DFT results

AM05 predicts that cubic Al4SbP3 (P-43m) (under uniaxial strain of +2% in the [001] direction, other dimensions fixed) has a theoretical smallest valence-to-conduction band gap at the same k-point of 0.494 eV.
GW (G0W0 from PBE) predicts that monoclinic Ge4SSe3 (Pm) (under 6 GPa pressure) has a theoretical smallest valence-to-conduction band gap at the same k-point of 0.911 eV.
HSE03 gives rhombohedral In3Al2N5 (R3m) a theoretical smallest valence-to-conduction band gap at the same k-point of 1.210 eV. Measurements on Al0.40In0.60N (alloy, P63mc) find an optical gap of 2.3 eV (film, 298 K, apparent gap, high residual carrier concentration, optical transmittance).
mBJ gives ScAlN2 (C2/m) (+2% biaxial strain in the (001) plane) a theoretical smallest valence-to-conduction band gap at the same k-point of 2.481 eV.
HSE06 predicts that tetragonal K2PbSnCl6 (P4/mmm) has a theoretical smallest valence-to-conduction band gap at the same k-point of 1.945 eV.
PBE gives rhombohedral NaBiSe2 (R-3m) a theoretical smallest valence-to-conduction band gap at the same k-point of 1.250 eV.
GW (G0W0 from PBE) gives tetragonal GaAl2As3 (I-4m2) (-1% biaxial strain parallel to (001)) a theoretical smallest valence-to-conduction band gap at the same k-point of 2.025 eV.
PBEsol predicts that cubic B4N3P (P-43m) has a theoretical smallest valence-to-conduction band gap at the same k-point of 1.516 eV.
r2SCANh gives orthorhombic WO3 (tungsten trioxide) (Ama2) (at the lattice parameters of CrO3) a theoretical smallest valence-to-conduction band gap at the same k-point of 4.040 eV. As measured, unstrained WO3 (P21/c) has a smallest direct gap of 3.5 eV (direct optical gap, photoelectrochemical).
B3LYP predicts that rhombohedral Sb2SSeTe (R3m) ((0001) biaxial strain, ε_∥ = +1.5%, ε_⊥ = 0) (remark: doubtful: the step to a band edge, which was taken from another method's bands, may not hold here) has a theoretical smallest valence-to-conduction band gap at the same k-point of 1.091 eV.
PBE gives orthorhombic Nb2O5 (niobium pentoxide) (Pbam) (+1.5% biaxial strain parallel to (010)) a theoretical smallest valence-to-conduction band gap at the same k-point of 2.477 eV. As measured, unstrained Nb2O5 (orthorhombic, Pbam) has a band gap of 3.5 eV.
PBEsol gives rhombohedral Zr3Si3N8 (R3) (at the lattice parameters of Ge3Si3N8) a theoretical smallest valence-to-conduction band gap at the same k-point of 1.709 eV.
GW (G0W0 from LDA) predicts that cubic strontium titanate (Pm-3m) (+3% biaxial strain parallel to (001)) has a theoretical smallest valence-to-conduction band gap at the same k-point of 3.562 eV. In experiments on unstrained SrTiO3 (perovskite, Pm-3m), the smallest direct gap is 3.75 eV (ellipsometry).
HSE06@PBE predicts that trigonal In3GaSe3S (P3m1) (+1.5% biaxial strain parallel to (0001)) has a theoretical smallest valence-to-conduction band gap at the same k-point of 0.797 eV.
B3PW91 predicts that hexagonal SnGe (P63mc) (-1.2% biaxial strain parallel to (11-20)) has a theoretical smallest valence-to-conduction band gap at the same k-point of 0.410 eV.
GW (G0W0 from PBE) gives Al4As3Sb (Cm) a theoretical smallest valence-to-conduction band gap at the same k-point of 1.811 eV.
HSE06 predicts that SnS (P4/nmm) has a theoretical smallest valence-to-conduction band gap at the same k-point of 0.783 eV. As measured, SnS (alpha-SnS, orthorhombic Pnma) has a smallest direct gap of 1.39 eV (single crystal, 27 K, spectroscopic ellipsometry).
GW (G0W0 from PBE) gives trigonal GaAlN2 (P3m1) (+1.5% biaxial strain parallel to (11-20)) a theoretical smallest valence-to-conduction band gap at the same k-point of 3.748 eV.
PBEsol gives α-Rb2Te (Pnma) a theoretical smallest valence-to-conduction band gap at the same k-point of 1.736 eV.
GW (G0W0 from PBE) predicts that tetragonal RbLaTiO4 (I4mm) has a theoretical smallest valence-to-conduction band gap at the same k-point of 4.613 eV.
HSE06 predicts that trigonal Ga4Te2SeS (P3m1) has a theoretical smallest valence-to-conduction band gap at the same k-point of 1.213 eV.
PBEsol predicts that orthorhombic GaAl2P2As (Imm2) (+4.5% [001]/[100] shear strain) has a theoretical smallest valence-to-conduction band gap at the same k-point of 1.456 eV.
AM05 gives tetragonal LaOCl (lanthanum oxychloride) (P4/nmm) a theoretical smallest valence-to-conduction band gap at the same k-point of 4.140 eV.
GLLB-SC predicts that monoclinic AsB3O6 (C2) (under uniaxial strain of +3% in the [001] direction, other dimensions fixed) has a theoretical smallest valence-to-conduction band gap at the same k-point of 7.125 eV.
HSE06@PBE predicts that NaLiS2 (P63/mmc) has a theoretical smallest valence-to-conduction band gap at the same k-point of 2.512 eV.
SCAN gives orthorhombic TiSi2O6 (C222) a theoretical smallest valence-to-conduction band gap at the same k-point of 4.638 eV.
B3PW91 predicts that cubic AlN (aluminum nitride) (F-43m) (under uniaxial strain of -0.75% in the [111] direction) has a theoretical smallest valence-to-conduction band gap at the same k-point of 5.907 eV. Experiment gives AlN (F-43m) a smallest direct gap of 5.93 eV (film, spectroscopic ellipsometry).
PW91 gives tetragonal HfTiSnSiO8 (I-4m2) (under 4 GPa pressure) a theoretical smallest valence-to-conduction band gap at the same k-point of 2.890 eV.
HSE06@PBE predicts that MgCdZn2Te4 (Cm) (+1.5% biaxial strain in the (001) plane, other dimensions held) has a theoretical smallest valence-to-conduction band gap at the same k-point of 1.876 eV.
PBE+U gives NaLaZrTiO6 (P2/m) a theoretical smallest valence-to-conduction band gap at the same k-point of 2.777 eV.
HSE06@PBE predicts that monoclinic BiSbS3 (C2/m) has a theoretical smallest valence-to-conduction band gap at the same k-point of 1.129 eV.
PBE gives rhombohedral aluminum carbide (+3% biaxial strain parallel to (11-20)) a theoretical smallest valence-to-conduction band gap at the same k-point of 1.732 eV.